## rutile magnesium fluoride
r²SCAN results
net magnetic moment μ: 0.00 Bohr magnetons per atom

## Ca5Sb3 (P63/mcm), (0001) surface, another cut
PBE results
E_surf: 0.55 J/m^2

## In₂YNaBr₆ (P2₁/c, #14)
PBE results
computed E_g^dir: 3.19 eV

## Mo3GaB3 (Cmcm)
r2SCAN+rVV10 results
formation energy from the elements: -0.44 eV/atom

## CuBa₂O₂I (R3̄m, #166)
r2SCAN+rVV10 results
volume per atom: 27.3 A^3/atom
observed: CuBa2O2I (P21/m): volume = 28.10 Å³/atom (diffraction)

## In₃Te₂Se₂ (P3̄m1, #164)
optB86b-vdW results
volume per atom: 32.2 A^3/atom

## BaAl4 (I4/mmm), (110) surface
PBE results
work function: 3.46 eV

## gmelinite-type SiO₂ at 1 bar and 250 K, 10% CF₄ in N₂, evacuated to 0.02 bar
PBE-D4 results
working capacity ΔN: 0.312 mmol/g

## NbScN₂ (R3̄m, #166)
PBE results
net magnetic moment μ: 0.00 Bohr magnetons per atom

## BeGeCl₄ (P2₁/m, #11)
vdW-DF-cx results
exfoliation energy: 15.5 meV/Å^2

## GaY₂SbO₇ (Imma, #74)
r²SCAN results
net magnetic moment μ: 0.00 Bohr magnetons per atom

## NiYSi (P4/nmm, #129)
r²SCAN results
volume per atom: 17.7 A^3/atom

## RhLa (P6₃/mmc, #194)
r²SCAN results
volume per atom: 24.9 A^3/atom

## europium hydride chloride (P4/nmm, #129)
r²SCAN results
net magnetic moment μ: 2.33 Bohr magnetons per atom

## LiMgCl3 (P21/m)
r2SCAN+rVV10 results
formation energy from the elements: -2.17 eV/atom

## TlPdGd (P6̄2m, #189)
r²SCAN results
net magnetic moment μ: 2.48 Bohr magnetons per atom

## Ru: the Ru(0001) surface with 1 C, 2 N and 2 H added, structure ae49a4
PBEsol results
total energy change from the initial state: -3.88 eV

## Hf₂PbBaO₆ (R3, #146)
r²SCAN results
crystal density: 9.18 g cm⁻³
signed distance to the hull of all other phases (positive above): 14 meV atom⁻¹
cohesive energy (E_coh): 6.68 eV/atom

## HfPd2Au (Pmmn)
r²SCAN results
formation energy from the elements: -0.74 eV/atom

## PdSr₄O₆ (R3̄c, #167)
r²SCAN results
crystal density: 5.65 g cm⁻³
signed distance to the hull of all other phases (positive above): -28 meV atom⁻¹
cohesive energy (E_coh): 5.02 eV/atom

## Rh₉Te₂ (P3̄, #147), non-spin-polarized
r²SCAN results
volume per atom: 18.9 A^3/atom

## CdBr2 (P-3m1), (0001) surface
band alignment in G0W0 (on r2SCAN's bands) results
G0W0 ionization potential: 8.88 eV
G0W0 electron affinity of the most stable surface: 4.01 eV

## Zn MOF-74 with Cd on 1 of six sites and N on its rings
The DFT code (rVV10) results
magnitude of the PH₃ adsorption energy: 77.4 kJ mol⁻¹
magnitude of the CO₂ adsorption energy: 43.3 kJ mol⁻¹
LCD: 11.1 Å
PLD: 10 Å

## AlLiPH (P3m1, #156)
r2SCAN+rVV10 results
computed E_g^dir: 3.46 eV